Simulation summary

DFT (r2SCAN) gives hexagonal GdAuSn (P63mc, hexagonal) a volume of 23.9 Å³ per atom.

DFT (r2SCAN) predicts that orthorhombic Rb2OsAs2 (Ibam, orthorhombic) has a volume of 31.9 Å³ per atom.

DFT-PBE gives hexagonal LaHTe (P63/mmc, hexagonal) a formation energy of -1.26 eV per atom.

HSEsol predicts that Ba2TiSnO6 (Fm-3m) has a net magnetic moment of 0.00 μB per atom.

r2SCAN+rVV10 gives triclinic BePdF6 (P-1, triclinic) a volume of 11.1 Å³ per atom.

r2SCAN+rVV10 predicts that tetragonal Sr4Bi2O (I4mm, tetragonal) has a formation energy of -1.74 eV per atom.

hybrid DFT (HSE06) predicts that SrCuScS3 (Cmcm) has a calculated band gap of 1.89 eV. As measured, it has a band gap of 2.24 eV (powder, diffuse reflectance).

DFT (r2SCAN) gives mikasaite (Fe2(SO4)3) a formation energy of -1.50 eV per atom. Measurements on it find a formation enthalpy of -2583 kJ/mol (298.15 K).

DFT (r2SCAN) gives tetragonal K4Au2O (I4/mmm, tetragonal) a density of 4.21 g/cm³ and a cohesive energy of 2.53 eV/atom.

DFT (r2SCAN) gives rhombohedral RbLuTe2 (R-3m, rhombohedral) a density of 5.90 g/cm³, an energy above competing phases of -113 meV/atom and a cohesive energy of 3.97 eV/atom.

DFT (r2SCAN) gives B2 OsAl a bulk modulus of 257 GPa.

DFT (r2SCAN) gives Ba2YCuO5 (Cmcm) a density of 5.78 g/cm³ and a cohesive energy of 5.46 eV/atom.

hybrid DFT (HSE06) gives cubic LaAuSn (F-43m, cubic) a calculated band gap of 0.34 eV.

DFT (r2SCAN) gives MgAu2S2 (I-42d) a calculated band gap of 1.85 eV.

DFT (r2SCAN) gives triclinic CuRhTeSe3 (P-1, triclinic) a calculated band gap of 0.00 eV.

r2SCAN+rVV10 gives tetragonal Au2ReCl6 (I4/m, tetragonal) a formation energy of -0.54 eV per atom.

r2SCAN+rVV10 predicts that monoclinic HgAu2(CN)4 (C2/m, monoclinic) has a calculated least direct gap of 1.86 eV.

r2SCAN+rVV10 predicts that tetragonal NaLi2GaP2 (P-4m2, tetragonal) has a calculated band gap of 1.22 eV.

spin-polarised G₀W₀@HSE06 gives calcite-type CrBO3 a margin from the conduction edge up to the lowest empty d level by G0W0 from HSE06 of 0.00 eV.

hybrid DFT (HSE06) gives half-Heusler LuPtSb (F-43m) a calculated least direct gap of 0.42 eV and a density of 11.93 g/cm³.

hybrid DFT (HSE06) gives orthorhombic K3SbS4 a calculated band gap of 3.40 eV.

r2SCAN+U gives triclinic Cs3NiO2(O2)2 (P1, triclinic) a formation energy of -1.11 eV per atom.

DFT (r2SCAN) predicts that orthorhombic RbPF6 (Cmc21, orthorhombic) has a volume of 16.3 Å³ per atom.

DFT (r2SCAN) predicts that Zr5S9F2 (C2/m) has a volume of 24.8 Å³ per atom.

DFT (r2SCAN) gives Ca3OsH6 (Cmc21) a density of 3.73 g/cm³ and a cohesive energy of 3.39 eV/atom.

DFT (r2SCAN) predicts that tetragonal NaMn2SbPo (I41md, tetragonal) has a net magnetic moment of 0.00 μB per atom.

r2SCAN+rVV10 predicts that trigonal CuScTi2S6 (P-31m, trigonal) has a net magnetic moment of 0.00 μB per atom.

r2SCAN+U+rVV10 predicts that orthorhombic Al2CrO4 (Imma, orthorhombic) has a calculated band gap of 1.20 eV.

r2SCAN+rVV10 predicts that Si2B3O4S3 (C2/m) has a net magnetic moment of 0.00 μB per atom.

DFT (r2SCAN) gives tetragonal BeB2Te4 (I-4, tetragonal) (NM calculation) a shear modulus of 45 GPa and a Young's modulus of 107 GPa.

r2SCAN+rVV10 gives HgCdTe2 (Pmc21) a volume of 34.7 Å³ per atom.

r2SCAN+U predicts that tetragonal Zn2VO(PO4)2 (I4cm, tetragonal) has a density of 3.58 g/cm³ and an energy above competing phases of 5 meV/atom.